formula	space group	case	theory	remark	formation energy per atom [eV/atom]	lab value
HfVSe3Te	Pm, #6	-	HSE06	doubtful: it includes the strain energy of another functional's geometry	-1.08	-
V7Cr	I4/mmm, #139	-	MACE-MPA-0 (machine-learned potential)	-	-0.02	-
calcium dioxide	Pa-3, #205	-	r2SCAN	-	-2.14	CaO2 (CaC2 type, I4/mmm): formation enthalpy -157.5 kcal/mol (298 K)
Pt3AgZn2	P4/mmm	-	r2SCAN	-	-0.43	-
In4SnC2S	P-6m2	-	TPSS	doubtful: it includes the strain energy of another functional's geometry	0.45	-
Ta2WCo5Ni4	Pmm2, #25	-	SevenNet-l3i5 (machine-learned potential)	-	-0.18	-
Ca2CoOsO6	I4/m, #87	-	r2SCAN	-	-2.05	-
Cu2SiSe3	Cmc21, #36	-	PET-OMAD-S (machine-learned potential)	-	-0.27	-
Cu3Fe2Co	Pm, #6	-	PET-OMat-S (machine-learned potential)	-	0.15	-
UCuSb2	P4/nmm, #129	-	PBEsol	-	-0.18	-
C17H10N5O8Te4	P-1, #2	-	rMS-RPBEl	doubtful: it includes the strain energy of another functional's geometry	0.04	-
Sr2YBiO2Te3	Cm	-	r2SCAN	-	-2.02	-
CrPt3	Pmmn, #59	-	LDA	not the ground state; doubtful: it includes the strain energy of another functional's geometry	-0.11	-
Cu3AgIn5	I-4m2, #119	-	PBEsol	-	0.01	-
Rb2KNbO4	I-42m, #121	-	HSE06	-	-2.23	-
HfAu4	I4/m, #87	-	PET-OMAD-S (machine-learned potential)	-	-0.45	-
CaLaY2Te4	Imma, #74	Imma atomic arrangement with 62% mixed pairs	optB86b-vdW	doubtful: it includes the strain energy of another functional's geometry	-1.49	-
Ti5Cu3Pt2	P3m1	-	PET-OMat-S (machine-learned potential)	-	-0.15	-
BaYNaSe3	Cmcm, #63	-	MACE-MPA-0 (machine-learned potential)	-	-1.69	-
ZrNiSi3	Cmmm, #65	-	r2SCAN+rVV10	-	-0.65	-
TaTi3C2Si2	Pmm2	-	OFR2	doubtful: it includes the strain energy of another functional's geometry	-0.37	-
D019 trititanium aluminide	-	-	r2SCAN	-	-0.31	formation enthalpy -100 kJ/mol, or -0.26 eV/atom
BeZnSeTe	Ima2	-	PET-OMAD-S (machine-learned potential)	-	-0.51	-
D022 tantalum trialuminide	-	-	mBEEF	-	-0.34	formation enthalpy -95.3 kJ/mol (298 K, Knudsen effusion mass spectrometry)